Computed values

[r²SCAN] BeTe (space group F-43m): static dielectric constant = 8.1
[r2SCAN+D4, with HSE06's ε∞] Ca1 Cu1 O7 P2 (space group P21/c): static dielectric constant = 7.5; vs experimental value: static permittivity 7.33 (ceramic, at microwave frequency)
[PBE+D3] tetragonal AgGaS2: static dielectric constant = 9.9; vs experimental value: static permittivity 8.37 (chalcopyrite)
[PBE+D3] chalcopyrite ZnGeP2 (space group I-42d): static dielectric constant = 13.5; vs experimental value: static permittivity 11.48 (chalcopyrite)
[revPBE+D3] Br1 Na1 O3 (space group P213): static dielectric constant = 6.1; vs experimental value: static permittivity 5.7 (298 K, constant stress, at 1 kHz)
[PBE+D3] mullite-type BiMn2O5: static dielectric constant = 29.8
[HSEsol] chalcopyrite CdSnP2: static dielectric constant = 12.3; vs experimental value: static permittivity 11.8 (chalcopyrite, 300 K, unpolarized, infrared)
[r2SCAN+D3] spinel ZnGa2O4 (space group Fd-3m): static dielectric constant = 10.3; vs experimental value: static permittivity 9.8 (spinel, at 9 GHz, depends on ceramic density)
[HSEsol] α-LiIO3: static dielectric constant = 7.6; vs experimental value: static permittivity 6.6 (for longitudinal-wave transducer element)
[r2SCAN+U, with HSE06's ε∞] double perovskite Ba2CoWO6: static dielectric constant = 21.9; vs experimental value: Ba(Co0.5W0.5)O3 (alloy, Fm-3m): static permittivity 19 (ceramic, at microwave frequency)
[r2SCAN+rVV10] cubic LiI: static dielectric constant = 13.7; vs experimental value: static permittivity 16.85
[revPBE+D3] NaCl-type NaI: static dielectric constant = 6.4; vs experimental value: static permittivity 7.28 (293 K)
[revPBE+D3] ilmenite CoTiO3 (remark: D3 may have made this false): static dielectric constant = 30.0; vs experimental value: static permittivity 19.5 (ceramic, at microwave frequency)
[PBEsol+U] T′-phase Nd2CuO4 (remark: on the crystal relaxed again in that, with a U of 7 eV on Cu): static dielectric constant = 19.1; vs experimental value: static permittivity 19.3 (single crystal, in the basal plane, 300 K, infrared reflectance)
[GGA-PBEsol] BaFeF4 (space group Cmc21): static dielectric constant = 12.4
[HSE] Nb1 O4 Sm1 (space group C2/c): static dielectric constant = 20.5; vs experimental value: static permittivity 18.8 (ceramic, microwave frequency (GHz))
[BLYP] perovskite NdScO3: static dielectric constant = 29.2; vs experimental value: static permittivity 27 (perovskite, polycrystal)
[B3LYP] DyFeO3 (space group Pnma): static dielectric constant = 31.2; vs experimental value: static permittivity 24.2 (along b, 2 K, LCR meter at 27 kHz)
[r2SCAN+rVV10] rock-salt CaSe (space group Fm-3m): static dielectric constant = 10.8; vs experimental value: static permittivity 7.8
[RPBE] distorted inverse spinel LiCuVO4 (remark: it relaxed far from the starting structure): static dielectric constant = 10.0; vs experimental value: static permittivity 7.4 (single crystal, along a, 2 K, linear background of quasi-static polarisation loops)
[HSEsol] B2 Ba1 Cu1 O5 (space group C2): static dielectric constant = 7.7; vs experimental value: static permittivity 7.3 (ceramic, microwave frequency)
[PBE0] zinc-blende ZnS: static dielectric constant = 8.3; vs experimental value: static permittivity 8.5 (zincblende)
[HSE06+D3] rock-salt AgCl (space group Fm-3m): static dielectric constant = 10.5; vs experimental value: static permittivity 12.3 (at 2 MHz)
[r2SCAN0] Cs2 O12 Te1 W3 (space group P63): static dielectric constant = 19.5
[DFT-LDA] akermanite Ca2MgSi2O7: static dielectric constant = 11.2; vs experimental value: static permittivity 7.97 (along c, two-terminal capacitance at 1 MHz)
[HSE] monoclinic Li2CO3: static dielectric constant = 5.3; vs experimental value: static permittivity 4.9 (291 K, at 200 kHz)
[revPBE] Ba3 Ni1 O9 Ta2 (space group P-3m1): static dielectric constant = 37.2; vs experimental value: static permittivity 23 (ceramic, at 7 GHz)
[HSE06+D3] InSb-I: static dielectric constant = 14.8; vs experimental value: static permittivity 17.72 (I, single crystal, 6e+15 carriers per cm³, 300 K, infrared reflectivity)
[revPBE] triphylite (LiFePO4): static dielectric constant = 11.2
[RPBE] cubic spinel CdCr2O4: static dielectric constant = 12.4
[BLYP] Ba1 Er2 O5 Zn1 (space group Pnma): static dielectric constant = 24.5; vs experimental value: static permittivity 16.3 (ceramic, at 9.9 GHz)
[r²SCAN] Li1 Mg1 O4 P1 (space group Pnma): static dielectric constant = 7.1; vs experimental value: static permittivity 6.4 (ceramic, microwave, sintered at 950 C for 2 h)